{"compound": "Ba2LaCuTe4", "space_group": "I-42d", "method": "PBE", "E_form [eV/atom]": -1.37}
{"compound": "Ag2HfF6", "space_group": "P-3m1", "method": "PBE", "E_form [eV/atom]": -2.46}
{"compound": "PdMoF8", "space_group": "Ima2", "method": "r²SCAN+U", "E_form [eV/atom]": -2.13}
{"compound": "rhombohedral LaOF", "space_group": "R3̄m, no. 166", "method": "vdW-DF3-opt2", "E_form [eV/atom]": -4.04, "experimental value": "formation enthalpy = -4.184 eV/atom (powder, 298 K, oxide melt drop solution calorimetry)"}